First-principles data

HfZrTa2Si4 (space group Pm) by PET-OMat-S (machine-learned potential) → bulk modulus B 165 GPa
FePt<sub>3</sub>Zr<sub>2</sub> (space group No. 166) by PBEsol (remark: doubtful) → DOS within ~0.2 eV of E<sub>F</sub> 1.297 states/eV per atom
indium monoarsenide (InAs), +1% (001) biaxial strain by PBE → volume 30 Å3/atom; vs expt.: unstrained InAs (F-43m): volume = 27.79 Å³/atom (diffraction)
HfGeSi4N8 (space group Pm) by r²SCAN → volume 12 Å3/atom
Ag<sub>2</sub>O<sub>5</sub>SiV (space group No. 129) by PBE+U → maximum atom-resolved spin moment 1.060 μB
CdSe<sub>2</sub>Zn (space group No. 115), +2% (001) biaxial strain by AM05 → computed E<sub>gap</sub> 0.8 eV; vs expt.: unstrained CdSe2Zn (alloy, F-43m): band gap = 2.1 eV (experimental value quoted from Adachi's 2009 compilation)
AlGaO<sub>3</sub> (space group No. 161), +1% (0001) biaxial strain by r²SCAN → effective mass of electrons 0.35 m0
CoRu<sub>2</sub>Sn (space group No. 225) by rev-vdW-DF2 → net magnetic moment μ 0.6 μB per atom
CrIn<sub>2</sub>O<sub>6</sub> (space group No. 162), uniaxial [0001] strain of +1.5% by PBEsol → strain energy 1.364 meV atom⁻¹, σ (uniaxial, tension positive) 2.850 GPa
Ge3Ga2Te6 (space group R3m), -2% biaxial strain in the (0001) plane by rev-vdW-DF2 → strain perpendicular to the (0001) plane 2.469 %
dipotassium triselenide (K<sub>2</sub>Se<sub>3</sub>) (space group No. 62) by LDA → ΔE<sub>f</sub> -0.8 eV/atom
Li<sub>2</sub>Na<sub>2</sub>SeTe (space group No. 160) by SevenNet-0 (machine-learned potential) (remark: without LO-TO splitting) → top zone-centre optical mode 248 cm⁻¹
AsGa<sub>2</sub>P (space group No. 31), cell parameters taken from In<sub>2</sub>PAs by PET-OMat-S (machine-learned potential) → bulk modulus B 17 GPa
GeIr<sub>3</sub>PdSi<sub>3</sub> (space group No. 6) by PBE → computed E<sub>gap</sub> 0.0 eV
Cu<sub>3</sub>In<sub>2</sub>Li (space group No. 164) by MACE-MPA-0 (machine-learned potential) → ΔE<sub>f</sub> 0.1 eV/atom
GeHfO4 (space group P-3m1), P3m1 order with 38% unlike pairs by PBEsol → effective mass of electrons 0.45 m0